Calculated properties

At the DFT (PBEsol) level, V5Ge (Cmmm) (pressurized to 15 GPa) (remark: without LO-TO splitting) shows a top optical phonon of 369 cm⁻¹.
According to DFT (PBEsol), Pt2Mo-type Ni2Mo ((001) in-plane biaxial strain of -4.5%) (remark: without LO-TO splitting) has a top optical phonon of 302 cm⁻¹.
At the DFT (PBEsol) level, monteponite (cadmium oxide) (remark: without LO-TO splitting) shows a top optical phonon of 254 cm⁻¹. As measured, it has a highest zone-centre phonon of 262 cm⁻¹ (rocksalt, infrared measurements).
According to HSE06 hybrid DFT, half-Heusler CoZrAs ((001) in-plane biaxial strain of -1.2%) (remark: without LO-TO splitting) has a top optical phonon of 268 cm⁻¹.